YGaAl4N6 (Cm) was studied in PBEsol, where its calculated band gap equals 2.71 eV.
Within TPSS, Ti2NbVSi4 (Pmm2) is found to have a calculated band gap of 0.00 eV.
Within PBEsol, rhombohedral TiAgAl2 (R3m) is found to have a calculated band gap of 0.00 eV.
Within r²SCANh, hexagonal KHfAsCl2 (P-6m2) is found to have a calculated band gap of 1.29 eV.
Within HSE06@PBE, trigonal ordered Sn0.2Si0.8C (P3m1) is found to have a calculated band gap of 1.80 eV.
tetragonal Ta5Nb2Ru7 (P4/mmm) ((001) in-plane biaxial strain of +1.5%) was studied in PBEsol, where its calculated band gap equals 0.00 eV.
Within LDA, rhombohedral ordered Ge1.5Si1.5N4 (R3) ((0001) in-plane biaxial strain of +1.6%) is found to have a calculated band gap of 2.80 eV.
trigonal In3GaSe3S (P3m1) (at 2 GPa) was studied in HSE06@PBE, where its calculated band gap equals 1.13 eV.
Within LDA, cubic ordered Al0.25In0.75As (P-43m) is found to have a calculated band gap of 0.21 eV.
diamond (C) (shear strain of +3.6% between the [110] and [001] directions) was studied in r²SCAN, where its calculated band gap equals 4.23 eV. Experimentally, unstrained C (diamond, Fd-3m) has a band gap of 5.47 eV.
Within PBE0, CuAu-ordered Ga0.5Al0.5As is found to have a calculated band gap of 2.53 eV.
Within HSE06@PBE, tetragonal BaSrZr2O6 (P4/mmm) (ε_biax = -2.4% in the (110) plane, all other strains zero) is found to have a calculated band gap of 5.06 eV.